When MgSiO₃ [R3c] is calculated with MACE-MPA-0 (machine-learned potential), the elastic constant C44 is 120.3 GPa, the νH is 0.243, the longitudinal wave velocity of the polycrystalline aggregate is 10.12 km s⁻¹, the transverse wave speed cT in a polycrystalline solid is 5.893 km s⁻¹ and the θD^el is 948.0 K. Measurements on MgSiO3 (bridgmanite, Pnma) find a transverse speed of sound of 6.69 km/s. Measurements on MgSiO3 (enstatite, Pbca) find a Debye temperature of 731 K (from elastic constants, from room-temperature mean sound velocity). Measurements on MgSiO3 (orthorhombic) find a Poisson's ratio of 0.216 (single crystal, 298 K, Hill average from single-crystal elastic constants, Brillouin scattering). Measurements on MgSiO3 (perovskite, Pnma) find a longitudinal speed of sound of 10.93 km/s (isotropic aggregate value). We ran DFT (PBEsol) on bcc W and found that its elastic constant C44 is 145.7 GPa, its νH is 0.297, its longitudinal wave velocity of the polycrystalline aggregate is 5.259 km s⁻¹, its transverse wave speed cT in a polycrystalline solid is 2.825 km s⁻¹ and its θD^el is 376.2 K. Experiment gives it a C44 of 151.4 GPa (cubic, single crystal, 293 K), a Poisson's ratio of 0.28 (bulk), a longitudinal speed of sound of 5.233 km/s (298 K), a transverse speed of sound of 2.88 km/s and a Debye temperature of 312 K (298 K). When HgBa₂Ca₂Zn₃O₈ [P4/mmm] is calculated with SevenNet-0 (machine-learned potential), the elastic constant C44 is 18.62 GPa, the νH is 0.303, the longitudinal wave velocity of the polycrystalline aggregate is 4.585 km s⁻¹, the transverse wave speed cT in a polycrystalline solid is 2.437 km s⁻¹ and the θD^el is 324.0 K. We ran DFT (PBEsol) on ordered InP₀.₂₅As₀.₇₅ [R3m] and found that its elastic constant C44 is 24.35 GPa, its νH is 0.294, its empirical Vickers hardness estimate is 4.180 GPa, its longitudinal wave velocity of the polycrystalline aggregate is 4.196 km s⁻¹, its transverse wave speed cT in a polycrystalline solid is 2.265 km s⁻¹ and its θD^el is 249.4 K.